DFT results

compound; space group; functional; result; measured
RbBaGaBi2; Cmc21; r2SCAN; average volume per atom 41.1 Å^3/atom; -
hexagonal ZrBH; P6₃/mmc, #194; PBE; bulk modulus B 185 GPa; -
triclinic AgBiP₂S₆; P1̄, #2; HSE06; theoretical energy band gap 1.92 eV; band gap 1.7 eV (powder, 295 K, diffuse reflectance)
tetragonal CaRhAs; I4₁md, #109; r2SCAN; average volume per atom 20.9 Å^3/atom; -